BiZnBaF [P4/nmm] / r2SCAN+D3(BJ) / volume 24.6 Å³/atom
CuAu-type InCuS₂, +1% biaxial strain in the (100) plane / BEEF-vdW / volume 22.6 Å³/atom [lab value: unstrained InCuS2 (I-42d): volume 21.04 Å³/atom (diffraction)]
Cu₂Mg₂Ba [I4/mmm] / HSE06 / volume 24.5 Å³/atom
Te [R3̄], at 1.5 GPa / PBEsol (remark: without LO-TO splitting) / highest zone-center phonon 130 cm-1 [lab value: Te (trigonal, P3121) at ambient pressure: highest zone-centre phonon 140 cm⁻¹ (300 K, Raman scattering)]